Calculated properties

## potassium cyanide (Pmmn), (010)-oriented surface
r²SCAN results
surface energy: 0.13 J m⁻²

## Co3RhSi2 (P21/m), without spin polarization
r²SCAN results
calculated density: 8.42 g/cm3
E_coh: 5.18 eV atom⁻¹
density of states at the Fermi energy: 0.898 per eV per atom

## Fe9Si (I41/a), (211)-oriented surface
r²SCAN results
vacuum work function: 3.82 eV

## Co2Pd7Te6 (C2)
r²SCAN results
formation energy: -0.27 eV atom⁻¹

## RhSbSe5Zr (C2/m)
r²SCAN+rVV10 results
mean atomic volume: 24.1 A^3/atom

## CO6Zr2 (P21/c)
r²SCAN+rVV10 results
formation energy: -2.85 eV atom⁻¹

## GeInO6Sb (P312)
r²SCAN results
K0: 184 GPa

## ZrTiO4 (P21/c)
r²SCAN results
calculated density: 4.99 g/cm3
energy relative to competing phases: 32 meV per atom
E_coh: 7.13 eV atom⁻¹
expt.: ZrTiO4 (orthorhombic, Pbcn): density = 5.06 g/cm³

## Co3Pt4Sb (I4/mmm)
r²SCAN results
formation energy: -0.10 eV atom⁻¹

## LaScC2 (Pm)
r²SCAN+rVV10 results
net magnetic moment μ: 0.00 μ_B/atom

## Br2Co2O5Sr3 (Cmce)
HSE06+D3 results
calculated bandgap: 2.98 eV

## Mn7C (I4/mmm)
r²SCAN results
remark: the magnetic order is undecided
net magnetic moment μ: 0.43 μ_B/atom

## Mg2Ta8VBe36C28 (P4/mmm)
r²SCAN results
K0: 221 GPa

## MoO4Ra2 (Pnma)
r²SCAN+U results
net magnetic moment μ: 0.00 μ_B/atom

## Ba2LaTaO6 (Fm-3m)
r²SCAN results
net magnetic moment μ: 0.00 μ_B/atom

## chalcopyrite CuGaSe2 (I-42d)
r²SCAN results
mean atomic volume: 21.8 A^3/atom
expt.: volume = 21.76 Å³/atom (293 K, diffraction)

## KMo2O15P3RhTl (P21/m)
r²SCAN+U results
calculated lowest direct bandgap: 1.26 eV

## BCo2Ni4 (I4/mmm)
r²SCAN results
remark: the magnetic order is undecided
maximum local magnetic moment: 1.97 μB
μ_0M_s: 0.86 T
absolute spin polarisation at the Fermi level: 59 %
energy advantage of parallel spin alignment over the best alternative arrangement: 0.0 meV per magnetic atom

## Cd5Ru12Sc24Zn7 (P4mm)
r²SCAN+rVV10 results
mean atomic volume: 17.8 A^3/atom

## O7Ru2Zr (P21)
r²SCAN+rVV10 results
net magnetic moment μ: 0.00 μ_B/atom

## BiIrO3 (P21/c), without spin polarization
r²SCAN+rVV10 results
mean atomic volume: 13.6 A^3/atom

## CoGeS4 (P1)
r²SCAN+rVV10 results
net magnetic moment μ: 0.00 μ_B/atom

## Fe4O8Zr (C2)
HSE results
calculated lowest direct bandgap: 3.28 eV

## Cr7Ge (P4/nmm), without spin polarization
r²SCAN results
mean atomic volume: 11.6 A^3/atom

## lanthanum phosphate (Cmcm), without spin polarization
r²SCAN+rVV10 results
calculated density: 4.68 g/cm3
E_coh: 6.51 eV atom⁻¹
expt.: LaPO4 (monazite, P21/c): density = 5.08 g/cm³ (calculated from cell)

## Cl6Cu2Ni (C2/m)
r²SCAN+U results
spin-spiral energy gain over the lowest collinear state: 1.3 meV per magnetic atom
spin rotation per unit length along the spiral propagation direction: 193 ° per nm
real-space periodicity of the spiral magnetic order: 19 Å
deviation from collinearity of the nearest mutually rotated spins in the spin spiral: 72 °

## Bi4Fe2O9 (P1)
r²SCAN+rVV10 results
shear modulus: 28 GPa
Young's modulus E: 73 GPa

## ordered Zn3Sb0.5As1.5 (Ia-3), (111)-oriented surface
r²SCAN+rVV10 results
surface energy: 0.48 J m⁻²

## Cu5O10V2 (P-3m1)
r²SCAN+U results
calculated bandgap: 1.42 eV
expt.: Cu5O10V2 (P21/c): band gap = 2.03 eV (film, spectroscopic ellipsometry)

## Br2Cl2Re (Fdd2)
HSE results
calculated bandgap: 1.58 eV

## GeO3Ru (Cmc21)
r²SCAN results
net magnetic moment μ: 0.09 μ_B/atom

## Mn2GaSi (P312)
r²SCAN results
maximum local magnetic moment: 3.72 μB
μ_0M_s: 0.99 T
absolute spin polarisation at the Fermi level: 21 %
energy advantage of parallel spin alignment over the best alternative arrangement: -24 meV per magnetic atom